{"compound": "trigonal cadmium magnesium sulfide CdMgS2", "space_group": "P3m1", "system": "copper substitutional on cadmium, substituted fraction x = 1/9", "method": "DFT-PBE", "total magnetic moment per cell [μ_B]": 1, "highest spin moment of any atom [μ_B]": 0.362}
{"compound": "Sb2SSeTe", "system": "neutral vacancy on the tellurium sublattice (3-fold site) in a sheet, simulation box of 20 atoms", "method": "DFT-PBEsol", "calculated largest gap near EF [eV]": 0.395, "calculated energy gap between occupied and unoccupied states [eV]": 0.395}
{"compound": "rhombohedral tin lead silicide Sn2PbSi (11-20) surface", "space_group": "R3m", "system": "slab thickness = 6.7 Å", "method": "DFT (r2SCAN)", "work function Φ [eV]": 4.77}
{"compound": "hafnium tin selenide Hf3SnSe8", "system": "2D sheet", "method": "HSEsol", "remark": "doubtful: it includes the strain energy of another functional's geometry", "mixing enthalpy ΔH_mix with respect to SnSe2 and HfSe2 in the same 2D structure [meV atom⁻¹]": 41.70}
{"compound": "cubic cobalt aluminate", "space_group": "Fd-3m", "system": "neutral vacancy on the cobalt sublattice, simulation box of 28 atoms", "method": "r2SCAN+rVV10", "total magnetic moment per cell [μ_B]": 2.999, "highest spin moment of any atom [μ_B]": 2.964}
{"compound": "Fe4Co", "space_group": "I4/mmm", "system": "(001) surface, 14.1 Å film", "method": "DFT (LDA)", "work function Φ [eV]": 4.35}
{"compound": "monoclinic Ga2AlIn3S3Se3", "space_group": "Cm", "system": "2D sheet, number of layers: 2", "method": "PET-MAD-S 1.6+D3(BJ) (machine-learned potential)", "cleaving energy [J/m2]": 0.30}
{"compound": "cubic ruthenium(IV) oxide (110) surface", "space_group": "Pa-3", "system": "slab thickness = 6.8 Å", "method": "PET-OMAD-S (machine-learned potential)", "E_surf [J/m2]": 1.91}
{"compound": "hexagonal indium monotelluride", "space_group": "P63/mmc", "system": "2D sheet, number of layers: 3", "method": "PBE+D3(BJ)", "average nearest-neighbour interatomic distance [angstrom]": 2.824, "thickness between the outermost atoms [angstrom]": 23.13, "mean layer spacing [angstrom]": 8.767}
{"compound": "Na3SbO4", "space_group": "P-43n", "system": "Ge substituting for Sb, 1 in 4", "method": "DFT (r2SCAN)", "a-axis length [angstrom]": 6.165, "mean dopant-site bond length (CN = 4) [angstrom]": 1.769, "per-atom volume change ΔV/V0 [%]": -1.475}
{"compound": "tetragonal cesium potassium chloride Cs3K2Cl5 (110) surface", "space_group": "P4/mmm", "system": "slab thickness = 5.7 Å", "method": "BLYP", "ionization potential [eV]": 4.97}
{"compound": "bcc iron (001) surface", "space_group": "Im-3m", "system": "slab thickness = 5.7 Å", "experiment": "Fe (δ, Im-3m): mean surface energy = 2.22 J/m² (high temperature, near melting point)", "method": "MEAM (force field)", "E_surf [J/m2]": 2.51}
{"compound": "beta-lutetium pyrosilicate", "experiment": "optical gap = 7.15 eV (10 K, exciton peak in synchrotron VUV luminescence excitation)", "method": "HSE06@PBE", "calculated direct gap Eg,dir [eV]": 6.667}
{"compound": "Ni4CuAuIn6", "space_group": "Immm", "method": "DFT-PBE", "average distance from Cu to its 10 nearest neighbors [angstrom]": 2.713}
{"compound": "trigonal magnesium phosphide (11-20) surface", "space_group": "P-3m1", "system": "slab thickness = 6.2 Å", "experiment": "bulk Mg3P2 (Ia-3): band gap = 1.6 eV (approximate value)", "method": "HSE06@PBE", "calculated direct gap Eg,dir [eV]": 1.334}
{"compound": "Lu2S3", "space_group": "R-3c", "system": "(0001) surface, 9.0 Å film", "method": "DFT-PBE", "ionization potential [eV]": 6.98}